Calculated properties

Pb16Zr15MoO48 (P1) / r2SCAN (remark: the magnetic order is undecided) / net magnetization: 0.03 Bohr magnetons per atom
TiNb4C4 (C2/m), (201) surface / r2SCAN / work function: 3.56 eV
TlNb<sub>12</sub>Te<sub>16</sub> (No. 147) / r²SCAN+rVV10 / net magnetization: 0.00 Bohr magnetons per atom
MgGeP<sub>2</sub> (No. 122), Rh at the Ge position (Rh<sub>Ge</sub>) / the study of a defect (r²SCAN, along one configuration coordinate) / defect luminescence FWHM at 300 K: 0.27 eV / Huang-Rhys factor of the defect: 7.4
Hf<sub>3</sub>Co<sub>8</sub>Ga (No. 160) / r2SCAN / incompressibility: 178 GPa
HfTiB<sub>4</sub> (No. 191) / r2SCAN / volume per atom: 9.2 Å³ per atom
Li3Ni4SbO8 (C2/m) / r²SCAN+U / incompressibility: 141 GPa
K<sub>2</sub>Ag<sub>2</sub>GeS<sub>4</sub> (No. 70) / r²SCAN+rVV10 / incompressibility: 30 GPa
Sr2Ru3O8 (C2/m), neutral O vacancy, O-rich / r2SCAN / energy of formation: 3.41 eV
ZrNb<sub>2</sub>Al<sub>4</sub> (No. 139) / r2SCAN / net magnetization: 0.00 Bohr magnetons per atom
Pb<sub>2</sub>UO<sub>5</sub> (No. 15) / r²SCAN+rVV10 / computed VBM–CBM gap: 1.80 eV
Cu<sub>2</sub>CdGeSe<sub>3</sub>S (No. 8), (010) face / RPBE (remark: relaxed again to a volume 9% larger than its try's) / ΔE_H (RPBE): 0.57 eV
NdPd₂Ge (Pnma), (2 1 1) surface / r2SCAN / E<sub>surf</sub>: 1.19 J/m2
MgSi (No. 11), dilute P impurity / r2SCAN / phosphorus heat of solution: -0.59 eV / enthalpy of dissolution per P atom at saturation: 1.01 eV / change in supercell volume due to one P atom: -3.8 Å³ / heat of solution at saturation minus that from the element: 1.60 eV
ThRu<sub>3</sub>Si<sub>2</sub> (No. 191) / PBEsol / enthalpy of formation: -0.75 eV atom⁻¹
ZnAlAsS (No. 160), neutral vacant S site (Va<sub>S</sub>) / r2SCAN / net moment change per monovacancy (ΔM<sub>vac</sub>): 0.00 Bohr magnetons
Cs<sub>2</sub>S<sub>2</sub>O<sub>6</sub> (No. 186) / DD-RSH-CAM with spin-orbit coupling / computed energy by which the lowest direct gap exceeds the band gap with the DD-RSH-CAM functional: 0.00 eV
Ga<sub>2</sub>VO<sub>4</sub> (No. 91), neutral vacant vanadium site (Va<sub>V</sub>) / r²SCAN+U / net moment change per monovacancy (ΔM<sub>vac</sub>): 1 Bohr magnetons
Ni2TaAl (Fm-3m), (110) surface / RPBE (remark: on (110), with the saddle 0.36 eV below the gas) / E<sub>a</sub>(H<sub>2</sub>O(g) dissociative adsorption, RPBE): 0.00 eV
Sr<sub>2</sub>HoTaO<sub>6</sub> (No. 225) / DD-r²SCANH (remark: 4f levels left out) / minimum direct energy gap less the fundamental gap with the dielectric-dependent hybrid DD-r²SCANH: 0.00 eV
Sc<sub>2</sub>Co<sub>21</sub>B<sub>6</sub> (No. 225) / r2SCAN / volume per atom: 10.1 Å³ per atom
CsSc<sub>3</sub>Te<sub>4</sub> (No. 194) / r²SCAN+rVV10 / net magnetization: 0.00 Bohr magnetons per atom
ZrNiH<sub>3</sub> (No. 63) / r2SCAN / theoretical density: 6.45 g/cm³ / energy relative to competing phases: -99 meV/atom / cohesive energy: 3.95 eV atom⁻¹ / density of states at the Fermi level: 0.25 per eV per atom
HoTiGe (No. 129) / LDA / volume per atom: 19.4 Å³ per atom; vs measured: volume 20.34 Å³/atom (diffraction)